HfPbO3 [Pnma, orthorhombic]; DFT (PBEsol); computed band gap: 2.63 eV; vs experiment: HfPbO3 (perovskite, Pbam): band gap 3.4 eV (optical measurement)
Ta2NS [Amm2]; PET-OMat-S (machine-learned potential); E_f: -0.62 eV per atom
Nb4Ti4C5 [Cm, monoclinic]; DFT (PBEsol); electronic DOS in a window of about ±0.4 eV centered on the Fermi energy: 0.472 states/eV per atom
Pb2HfTiO6 [P4/mmm], at 4.5 GPa; DFT (PBEsol) (remark: doubtful); conduction-band effective mass: 0.70 m₀
Hg4S3Se [P3m1], on the lattice of Cd4S3Se; r2SCAN+SOC; computed band gap: 0.00 eV
Ca2TiPbO6 [Fm-3m]; SevenNet-0 (machine-learned potential); volume: 13.4 Å³/atom
TaLuO4 [P-4m2, tetragonal], under 2.5 GPa; AM05; volume: 10.7 Å³/atom; vs experiment: TaLuO4 (P2/c) at ambient pressure: volume 11.92 Å³/atom (diffraction)
MoTaW2P4 [P-6m2, hexagonal]; revPBE; electronic DOS in a window of about ±0.4 eV centered on the Fermi energy: 0.403 states/eV per atom
Bi2SnHg [R3m, rhombohedral]; LDA+SOC (remark: doubtful: it includes the strain energy of another functional's geometry); E_f: 0.12 eV per atom
HgSe2 [Pa-3]; DFT (PBE); calculated density: 7.358 g cm⁻³; average distance from each atom to its closest neighbor: 2.553 Å; cell parameter a: 6.866 Å; average nearest-neighbor distance at the 6-coordinate Hg site: 2.914 Å
Pt8GeSi7 [Cm]; DFT (PBE); distance from germanium to the closest atom in its first coordination shell: 2.529 Å; longest Ge–neighbour distance in the first coordination sphere: 2.937 Å
tetragonal CsO2, (001)-plane biaxial strain: -3.6%, cell clamped out of plane; DFT-LDA (remark: without LO-TO splitting); highest phonon wavenumber at q = 0 (without LO–TO splitting): 1204 cm-1; vs experiment: unstrained CsO2 (I4/mmm): highest zone-centre phonon 1134 cm⁻¹ (powder, 295 K, Raman)
NiPt3Si4 [Pm, monoclinic], (010) in-plane biaxial strain of -2%; DFT (PBE); longest Pt–neighbour distance in the first coordination sphere: 2.904 Å; (010) out-of-plane strain: 2.172 %
KH2PO3S [Cm, monoclinic], (010) in-plane biaxial strain of +0.5%; DFT (PBEsol); ε(0): 7.0
Cu5Pt [P-3m1, trigonal]; DFT (PBEsol); calculated density: 11.62 g cm⁻³; average distance from each atom to its closest neighbor: 2.521 Å; cell parameter a: 2.615 Å; unit-cell edge length c: 12.37 Å; average nearest-neighbor distance at the 12-coordinate Pt site: 2.637 Å
CsTiSSe [Pmm2]; DFT (r2SCAN) (remark: doubtful: it includes the strain energy of another functional's geometry); E_f: -1.24 eV per atom
ordered Sn0.125Ge0.125Si0.75 [P-42m, tetragonal]; DFT (PBEsol); volume: 22.3 Å³/atom
VHfO4 [P21, monoclinic], nonmagnetic calculation; PBE+U (remark: doubtful: it includes the strain energy of another functional's geometry); relative energy vs. FM start: 1005 meV per V atom
ordered Mg0.5Zn0.5Te [P3m1, trigonal], (11-20) in-plane biaxial strain of +4.5%; RPBE; total energy per atom referenced to zero strain: 25.72 meV per atom; mean in-plane normal stress in the tension-positive convention: 2.688 GPa
ordered Cd0.2Zn0.8S [R3m, rhombohedral]; DFT (PBEsol); E_f: -0.76 eV per atom
In3PAs2 [Imm2]; GFN1-xTB (tight binding); Debye characteristic temperature from elastic data: 201.7 K
B2 NiAl [Pm-3m]; EAM (force field); relative energy E_rel (reference: Amm2 structure): 60.93 meV per atom
ordered Ga0.5Al0.5P [P3m1, trigonal], lattice fixed to that of GaAlAs2; PET-MAD-S 1.6 (machine-learned potential); G_VRH: 44.53 GPa; E_VRH: 103.3 GPa; stiffness matrix element C11: 115.9 GPa; stiffness matrix element C12: 25.33 GPa; stiffness matrix element C13: 11.29 GPa; stiffness matrix element C33: 127.9 GPa
Co2MoVSi2 [Pmn21, orthorhombic], (001) in-plane biaxial strain of -1.5%; DFT (PBEsol); volume: 11.8 Å³/atom
ordered PbS0.4Se0.4Te0.2 [Amm2, orthorhombic]; PET-OMAD-S (machine-learned potential); E_f: -0.48 eV per atom
In2NAs [Pmn21, orthorhombic]; DFT (PBE); E_f: 0.10 eV per atom
Cu2O [Pn-3m], +4.5% shear strain between [001] and [110]; DFT (PBE); reciprocal of the direction-averaged inverse hole effective mass: 0.476 m₀; total energy per atom referenced to zero strain: 0.642 meV per atom; shear stress τ: 0.341 GPa; vs experiment: unstrained Cu2O (Pn-3m): hole mass 0.58 m_e (cyclotron resonance)
β-Sn, uniaxial strain ε = -1.6% along [110]; DFT (PBEsol); electronic DOS in a window of about ±0.2 eV centered on the Fermi energy: 0.466 states/eV per atom; average Fermi velocity: 13.00 10⁵ m/s; total energy per atom referenced to zero strain: 1.581 meV per atom; stress along the uniaxial loading direction (positive for tension): -1.176 GPa
ScInN2 [Pmmn]; DFT (PBE); computed direct band gap: 1.809 eV
TaWS2Se2 [P-6m2]; PBE+D3(BJ) (remark: without LO-TO splitting); highest phonon wavenumber at q = 0 (without LO–TO splitting): 408 cm-1
BiGaRu2 [P21, monoclinic]; revTPSS; electronic DOS in a window of about ±0.2 eV centered on the Fermi energy: 0.720 states/eV per atom
Ga2InP2Sb [P3m1, trigonal]; PET-OMAD-S (machine-learned potential); stiffness matrix element C44: 26.28 GPa; Poisson's ratio ν_H in the Hill approximation: 0.310; Vickers hardness predicted by an empirical model: 3.984 GPa; polycrystalline longitudinal elastic wave velocity v_l: 4.383 km s⁻¹; polycrystalline transverse sound velocity: 2.300 km s⁻¹; Debye characteristic temperature from elastic data: 264.4 K